Computed values

formula & symmetry & system & theory & result & observed \\
\hline
AlGa₂N₃ & P3m1, No. 156 & (0001) in-plane biaxial strain of +3%, no out-of-plane cell relaxation & PBEsol & electron effective mass 0.17 m_e & - \\
Na₈O₃S & Pm-3m, No. 221 & - & PBE & electron effective mass 0.31 m_e & - \\
diamond-cubic Ge & - & at 1.5 GPa & revPBE & computed band gap 0.27 eV & - \\
As₂BGa & P-4m2, No. 115 & - & HSE06@PBE & computed band gap 1.03 eV & - \\
C₂HfNb & P4/mmm, No. 123 & - & PET-OMAD-S (machine-learned potential) & volume 11.6 Å³/atom & - \\
PbS & P6₃/mmc, No. 194 & - & vdW-DF-cx & electron effective mass 0.28 m_e & PbS (Fm-3m): electron mass 0.1 m_e \\
hexagonal diamond Si & P63/mmc & +1% biaxial strain in the (0001) plane & GW (G0W0@PBE) & computed band gap 0.94 eV & unstrained Si (4-layer polytype, P63/mmc): band gap 1.2 eV (optical transmission) \\
cubic BaF₂ & - & biaxial ε_∥ = -2%, (111) plane & LDA & computed smallest direct gap 6.718 eV & unstrained BaF2 (Fm-3m): smallest direct gap 11.0 eV (far-UV reflectance) \\